Computed values

We ran DFT-r2SCAN on Ba₃Pb₇Ge₂ (C2/m, No. 12) and found that its cell volume per atom is 32.5 Å³/atom. We ran PW91 on MoWO₆ (P4mm, No. 99) and found that its cell volume per atom is 14.4 Å³/atom. When In₃AlGa₂P₃As₃ (Cm, No. 8) is calculated with DFT-PBEsol, the cell volume per atom is 24.0 Å³/atom. When NbMo (I41/amd) is calculated with DFT (LDA), the cell volume per atom is 15.9 Å³/atom. When La3In (Pm-3m) is measured, the volume is 32.88 Å³/atom (diffraction). When Cu3Au-type La₃In is calculated with SevenNet-0 (machine-learned potential), the cell volume per atom is 32.7 Å³/atom. We ran DFT-PBEsol on CsNaPdI₂Br₄ (I4̄m2, No. 119) and found that its cell volume per atom is 32.5 Å³/atom. We ran MACE-MPA-0 (machine-learned potential) on Ta₂NbGe₆ (C222, No. 21) and found that its cell volume per atom is 16.2 Å³/atom. We ran PET-OMat-S (machine-learned potential) on SnSi₂Ge (P3m1, No. 156) and found that its cell volume per atom is 24.9 Å³/atom. When Pd₄SeO₃ (I4̄2m, No. 121) is calculated with DFT-PBEsol, the cell volume per atom is 14.3 Å³/atom. When WPtNi (Imm2, No. 44) is calculated with PET-OMat-S (machine-learned potential), the cell volume per atom is 14.0 Å³/atom. We ran PET-MAD-S 1.6 (machine-learned potential) on In₂SbAs (Cm, No. 8) and found that its cell volume per atom is 31.5 Å³/atom. When ScInGaN₃ (P3m1, No. 156) is calculated with DFT-PBEsol, the cell volume per atom is 11.1 Å³/atom.